Computed values

[AM05] wurtzite CdTe (P63mc), (10-10) surface, 8.1 Å film (remark: doubtful: it includes the strain energy of another functional's geometry): specific surface energy = 0.20 J m⁻²
[DFT (LDA)] stishovite (SiO2) (P42/mnm), (100) surface, 12.7 Å film: specific surface energy = 1.74 J m⁻² [experiment: SiO2 (amorphous): mean surface energy = 0.259 J/m² (296 K, heat of solution)]
[DFT-PBE] δ′-dititanium nitride(110) surface, 5.9 Å film: specific surface energy = 2.68 J m⁻²
[DFT (r2SCAN)] HfMoN2(11-20) surface (P-6m2), 8.9 Å film: specific surface energy = 1.59 J m⁻²
[DFT-PBEsol] hcp Au (P63/mmc), (0001) surface, 4.8 Å film (remark: doubtful: the k-mesh, or the interpolation on it, may be too coarse): specific surface energy = 0.95 J m⁻² [experiment: Au (fcc, Fm-3m): mean surface energy = 1.4 J/m²]
[DFT-PBE] aluminum(111) surface (Fm-3m), 11.7 Å film: specific surface energy = 0.82 J m⁻² [experiment: Al (Fm-3m): mean surface energy = 0.98 J/m² (solid-vapor surface)]
[revPBE] zinc metasilicate(100) surface (C2/m), 10.0 Å film (remark: doubtful: it includes the strain energy of another functional's geometry): specific surface energy = 1.41 J m⁻²
[PET-OMat-S (machine-learned potential)] TiMoRe2 (Fm-3m), (110) surface, 4.4 Å film: specific surface energy = 2.74 J m⁻²
[DFT-PBEsol] Sn4GeSeTe4(11-20) surface (R3m), 8.7 Å film: specific surface energy = 0.32 J m⁻²
[DFT-PBEsol] Cd2P3I(001) surface (C2/c), 3.7 Å film: specific surface energy = 0.42 J m⁻²
[DFT (LDA)] Mo (Im-3m), (110) surface, 17.6 Å film: specific surface energy = 3.30 J m⁻² [experiment: Mo (Im-3m): mean surface energy = 3 J/m²]
[DFT (LDA)] Sb4S3Te3(010) surface (C2/m), 6.1 Å film: specific surface energy = 0.54 J m⁻²